compound & symmetry & system & theory & remark & ionization energy [eV] & experiment \\
\hline
rubidium thallium telluride (RbTlTe) & Pnma & (010) surface plane, 10.2 Å thick film & DFT (PBEsol) & - & 3.80 & - \\
SnGeSe2 & Pmc21 & sheet, 3 layers & rVV10 & doubtful & 4.98 & - \\
mercury(II) sulfide & P6$_3$mc & (10-10) surface plane, 10.8 Å thick film & HSE06 hybrid DFT & - & 5.53 & HgS (phase not stated): ionisation energy 5.9 eV (photoelectric threshold) \\
scandium indium nitride (ScInN$_2$) & P3m1 & (11-20) surface plane, 3.6 Å thick film & r2SCAN meta-GGA & - & 4.61 & - \\
Cu$_2$GaBS$_4$ & I-4 & (100) surface plane, 12.7 Å thick film & PBE+D3(BJ) & - & 5.44 & - \\
magnesium tetrahydroaluminate & P-3m1 & two-dimensional (2D) nanosheet, layer count 2 & HSE06 hybrid DFT & - & 8.63 & - \\
boron nitride & P-6m2 & two-dimensional (2D) nanosheet, layer count 4 & r²SCAN+rVV10 & doubtful & 6.09 & - \\
HfS2 & - & sheet & DFT (PBE) & - & 6.40 & - \\
cadmium aluminum tin antimonide (CdAl$_2$SnSb$_4$) & Cm & (010) surface plane, 9.0 Å thick film & vdW-DF & - & 4.65 & - \\
In$_5$N$_2$P$_3$ & Imm2 & (100) surface plane, 3.9 Å thick film & DFT (PBEsol) & - & 5.47 & - \\
WSSe & R3m & two-dimensional (2D) nanosheet, layer count 3 & DFT-LDA & doubtful & 5.84 & - \\
indium gallium nitride (InGaN$_2$) & P3m1 & (11-20) surface plane, 6.7 Å thick film & HSE06@PBE & - & 6.16 & - \\
wurtzite CdS & P63mc & (10-10) surface, 7.1 Å film & revPBE+D3(BJ) & - & 5.78 & CdS (P63mc): ionisation energy 7.26 eV (photoemission) \\
wurtzite CdTe & P63mc & (10-10) surface, 4.0 Å film & HSE06@PBE & - & 5.82 & CdTe (phase not stated): ionisation energy 5.78 eV (photothreshold) \\
hafnium titanium oxide (Hf$_3$TiO$_8$) & Immm & (001) surface plane, 10.1 Å thick film & optB88-vdW & - & 6.96 & - \\
Cd$_3$S$_2$Se & Imm2 & (010) surface plane, 12.6 Å thick film & r2SCAN meta-GGA & - & 6.04 & - \\